Volume, by material and method

### KDP-type NH6AsO4
| source | value | notes |
|---|---|---|
| experiment | 9.53 Å³/atom | diffraction |
| PBE0 | 9.7 Å³/atom | calculated |
| DFT (PBE) | 10.02 Å³/atom | calculated |
| DFT-LDA | 8.91 Å³/atom | calculated |
| revPBE | 10.61 Å³/atom | calculated |
| r2SCAN meta-GGA | 9.34 Å³/atom | calculated |

### dolomite-type MgSn(BO3)2
| source | value | notes |
|---|---|---|
| experiment | 9.55 Å³/atom | diffraction |
| DFT (PBEsol) | 9.619 Å³/atom | calculated |
| DFT (PBE) | 9.936 Å³/atom | calculated |
| PBE0 | 9.58 Å³/atom | calculated |
| HSE06 hybrid DFT | 9.59 Å³/atom | calculated |
| DFT-LDA | 9.379 Å³/atom | calculated |

### C5H12MnN2O9 (P-1)
| source | value | notes |
|---|---|---|
| experiment | 9.84 Å³/atom | 293 K, diffraction |
| r2SCAN+U+rVV10 | 9.17 Å³/atom | calculated |

### PuCl3 (P63/m)
| source | value | notes |
|---|---|---|
| experiment | 24.99 Å³/atom | diffraction |
| r2SCAN+U | 25.6 Å³/atom | calculated |
| DFT (PBEsol) | 23.89 Å³/atom | calculated |
| r2SCAN meta-GGA | 25.32 Å³/atom | calculated |
| SOGGA | 23.34 Å³/atom | calculated |
| SevenNet-0 (machine-learned potential) | 25.53 Å³/atom | calculated |

### C6H4ClN3 (Fdd2)
| source | value | notes |
|---|---|---|
| experiment | 11.94 Å³/atom | 293 K, diffraction |
| r2SCAN+rVV10 | 11.12 Å³/atom | calculated |
| HSE06+D3(BJ) | 11.52 Å³/atom | calculated |
| r2SCAN+D3(BJ) | 11.3 Å³/atom | calculated |
| rVV10 | 11.2 Å³/atom | calculated |

### smithite (AgAsS2)
| source | value | notes |
|---|---|---|
| experiment | 20.81 Å³/atom | diffraction |
| r2SCAN meta-GGA | 21.46 Å³/atom | calculated |
| r2SCAN+rVV10 | 20.82 Å³/atom | calculated |

### CsLa2CuSe4 (Cmcm)
| source | value | notes |
|---|---|---|
| experiment | 29.83 Å³/atom | diffraction |
| r2SCAN+rVV10 | 29.92 Å³/atom | calculated |
| HSE06 hybrid DFT | 30.61 Å³/atom | calculated |
| DFT (PBE) | 30.81 Å³/atom | calculated |
| r2SCAN meta-GGA | 30.51 Å³/atom | calculated |

### La5MgRe3O16 (P-1)
| source | value | notes |
|---|---|---|
| experiment | 12.86 Å³/atom | diffraction |
| r2SCAN meta-GGA | 12.88 Å³/atom | calculated |

### cubic Mg2Sn
| source | value | notes |
|---|---|---|
| experiment | 25.73 Å³/atom | diffraction |
| experiment | 25.80 Å³/atom | diffraction |
| r2SCAN meta-GGA | 25.74 Å³/atom | calculated |
| PBE0 | 25.75 Å³/atom | calculated |
| HSE06 hybrid DFT | 25.74 Å³/atom | calculated |
| r2SCAN+SOC | 25.84 Å³/atom | calculated |
| DFT-LDA | 24.65 Å³/atom | calculated |

### Gd4TiO4Se4 (C2/m)
| source | value | notes |
|---|---|---|
| experiment | 19.56 Å³/atom | diffraction |
| r2SCAN meta-GGA | 19.7 Å³/atom | calculated |
| DFT (PBE) | 19.98 Å³/atom | calculated |

### C4H14CaN2O7 (P-1)
| source | value | notes |
|---|---|---|
| experiment | 9.30 Å³/atom | 293 K, diffraction |
| r2SCAN+rVV10 | 8.88 Å³/atom | calculated |

### K7Pt4(CN)16·6H2O (P-1)
| source | value | notes |
|---|---|---|
| experiment | 14.99 Å³/atom | diffraction |
| r2SCAN+rVV10 | 14.26 Å³/atom | calculated |